Co<sub>4</sub>Ni<sub>3</sub> [R-3m, rhombohedral] by r²SCAN+rVV10 -> mass per unit volume 9.30 g/cc, formation energy ΔE<sub>cp</sub> relative to the most competing phases 38 meV atom⁻¹, E<sub>coh</sub> per atom 4.94 eV/atom, density of states at the Fermi energy 0.85 per eV per atom
magnesium germanium phosphide [I-42d, tetragonal] by AMSET without the carriers' screening of phonons (r²SCAN's bands fitted to HSE06's, with spin-orbit coupling) -> AMSET electron drift mobility at T = 900 K 45 cm² V⁻¹ s⁻¹, AMSET power factor at 900 K and optimal electron doping 36.1 μW/(cm K²), AMSET thermopower at n = 10¹⁹ cm⁻³ and T = 900 K -436 μV/K, peak dimensionless figure of merit for electron carriers at 900 K with an assumed phonon thermal conductivity κ<sub>ph</sub> 1.48, AMSET-calculated n-type mobility at 900 K along the axis with the second-highest mobility 42 cm² V⁻¹ s⁻¹, 1/τ<sub>POP</sub> (electrons, pure crystal, 900 K) 75.8 per ps
wurtzite gallium nitride [P6<sub>3</sub>mc, hexagonal] by r²SCAN+rVV10 -> bulk modulus 201 GPa; vs experiment: bulk modulus = 188 GPa (hexagonal)
Ag<sub>2</sub>V<sub>2</sub>O<sub>7</sub> [C2/c, monoclinic] by r²SCAN+U -> net magnetization 0.00 μB/atom
BaMg<sub>10</sub>Ag<sub>2</sub> [Fmmm, orthorhombic] by r2SCAN -> V/N 23.8 A^3/atom
NaCuZrSe3 [Pnma] by HSE06 -> theoretical min. direct gap 1.04 eV; vs experiment: band gap = 1.0 eV (powder, diffuse reflectance)
LaAgF4 [P4/mmm] by r2SCAN -> modulus of elasticity in shear 24 GPa, Young's modulus 65 GPa
Mn<sub>5</sub>O<sub>8</sub> [C2/m, monoclinic] by Boltzmann equation in r²SCAN+U (remark: without scattering by spins) -> κ<sub>L</sub>,max/κ<sub>L</sub>,min at 300 K from the r²SCAN+U phonon BTE 1.72, lattice thermal conductivity along the least conductive direction at 300 K (BTE, r2SCAN+U) 9.59 W/mK, average lattice thermal conductivity at 300 K (r2SCAN+U) 13.73 W/mK
MgAg<sub>5</sub>Al<sub>2</sub> [Immm, orthorhombic] by r²SCAN, from the Fermi surface -> mean free-carrier plasma frequency ω<sub>pl</sub> 6.49 eV
ordered Mg<sub>0.5</sub>Cd<sub>0.25</sub>Zn<sub>0.25</sub>O [Pmn2<sub>1</sub>, orthorhombic], (110) surface by r2SCAN -> surface energy 1.22 J m⁻²
La<sub>3</sub>InTe<sub>6</sub> [P2<sub>1</sub>2<sub>1</sub>2, orthorhombic] by a learned potential, harmonic, on a structure that the potential relaxed and DFT didn't -> lowest zone-center optical phonon frequency (MLIP, imaginary shown as negative) 29 cm⁻¹, highest Γ-point phonon frequency without LO-TO splitting (machine-learning potential) 207 cm⁻¹, minimum phonon frequency over cell-doubling q-points with a machine-learned interatomic potential (negative values denote imaginary frequencies) 16 cm⁻¹, imaginary soft-mode frequency from an ML potential (most negative value, 0 if none) 0 cm⁻¹, upper limit of the phonon spectrum predicted by an ML potential 207 cm⁻¹, mean phonon frequency ⟨ω⟩ (MLIP) 103 cm⁻¹
Fe5Pd [P4/mmm] by r2SCAN -> mass per unit volume 8.58 g/cc, formation energy ΔE<sub>cp</sub> relative to the most competing phases 0 meV atom⁻¹, E<sub>coh</sub> per atom 4.61 eV/atom, density of states at the Fermi energy 0.62 per eV per atom
gallium(III) sulfide [R-3m, rhombohedral] by HSE06+D3 -> net magnetization 0.00 μB/atom
monoclinic copper germanium sulfide by r2SCAN -> V/N 18.3 A^3/atom
BaIn<sub>2</sub>Te<sub>4</sub> [Cccm, orthorhombic] by DD-r²SCANH with spin-orbit coupling -> theoretical energy band gap 1.68 eV
ordered CdTe<sub>0.8</sub>S<sub>0.2</sub> [R3m, rhombohedral] by AMSET without the carriers' screening of phonons (r²SCAN's bands fitted to HSE06's, with spin-orbit coupling) -> p-type carrier mobility at 600 K computed with AMSET 36 cm² V⁻¹ s⁻¹, maximum p-type power factor at 600 K from AMSET 4.1 μW/(cm K²), p-type Seebeck coefficient S (10¹⁹ cm⁻³, 600 K, AMSET) 263 μV/K, peak p-type ZT at 600 K with an assumed lattice thermal conductivity 0.18, μ<sub>h</sub> (AMSET, 600 K, second-best axis) 53 cm² V⁻¹ s⁻¹, polar optical phonon scattering rate of holes in the pure crystal at 600 K 103.2 per ps